Simulation summary

At the PBEsol level, Y2Mn2NiSi3 (#129) shows a cell volume per atom of 15.9 Å³/atom. At the r²SCAN level, Sr2MgN2 (#139) shows a cell volume per atom of 20.1 Å³/atom. In the lab, GaBO3 (R-3c) shows a volume of 8.53 Å³/atom (100 K, diffraction). At the r²SCAN level, calcite-type gallium borate (#167) shows a cell volume per atom of 8.6 Å³/atom. According to r²SCAN, Ca2Al3O6 (#217) has a cell volume per atom of 16.5 Å³/atom. When RbLiF2 (C2/c) is measured, the volume is 15.92 Å³/atom (diffraction). At the r²SCAN+rVV10 level, RbLiF2 (I-42d) shows a cell volume per atom of 14.8 Å³/atom. According to r²SCAN, KY2SbTe2 (P-3m1) has a cell volume per atom of 33.7 Å³/atom. Measurements on Ca4Sb2O (I4/mmm) find a volume of 25.53 Å³/atom (diffraction). At the r²SCAN level, anti-Ruddlesden-Popper Ca4Sb2O shows a cell volume per atom of 25.5 Å³/atom. According to r²SCAN+rVV10, NaSbBr6 (#84) has a cell volume per atom of 30.9 Å³/atom.